Calculated properties

* HfVSi2O7 [C2]: PBEsol+U largest atomic spin magnetic moment 2.698 μB
* MgMnC2O6 [R-3]: DFT-PBEsol largest atomic spin magnetic moment 4.345 μB
* alpha-SrTa2O6, Re substituting for Ta, 1 out of 8: DFT-r2SCAN (remark: doubtful: differences from other cells or methods may come from unequal k-meshes, smearings or other settings) largest atomic spin magnetic moment 1.032 μB
* Eu2H3Br [P-3m1]: PBEsol+SOC (remark: doubtful) largest atomic spin magnetic moment 6.587 μB, maximum magnitude of the site-projected orbital moment 0.118 μB
* Ba2MnS3 [Pnma]: DFT-PBEsol (remark: not the ground state) largest atomic spin magnetic moment 4.020 μB [observed: ordered moment = 3.38 μB (orthorhombic Pnma, single crystal, for Mn, 4 K, single-crystal neutron diffraction)]
* NaCoF3 [Pnma], (001) face, 10.7 Å thick film: DFT-HSE06 (remark: not the ground state) largest atomic spin magnetic moment 2.745 μB
* YFeF6 [Fm-3m], (001) face, 8.2 Å thick film: DFT-r2SCAN largest atomic spin magnetic moment 4.029 μB
* I [P2/c], neutral native I interstitial, supercell size: 32 atoms: r²SCAN+D3(BJ) largest atomic spin magnetic moment 0.099 μB
* NaRuBi2O6 [P21/c], (001) surface, 16.0 Å film: HISS (remark: not the ground state) largest atomic spin magnetic moment 1.911 μB
* thoreaulite (Ta2SnO6), Nb substituting for Sn, 1 out of 4: DFT-HSE06 (remark: doubtful) largest atomic spin magnetic moment 1.378 μB
* Ga14Se7BiTe13 [P1]: WC (remark: doubtful) largest atomic spin magnetic moment 0.044 μB
* RaSr2F6 [I4/mmm], neutral H in an interstitial position, supercell size: 36 atoms: DFT-r2SCAN (remark: doubtful) largest atomic spin magnetic moment 0.834 μB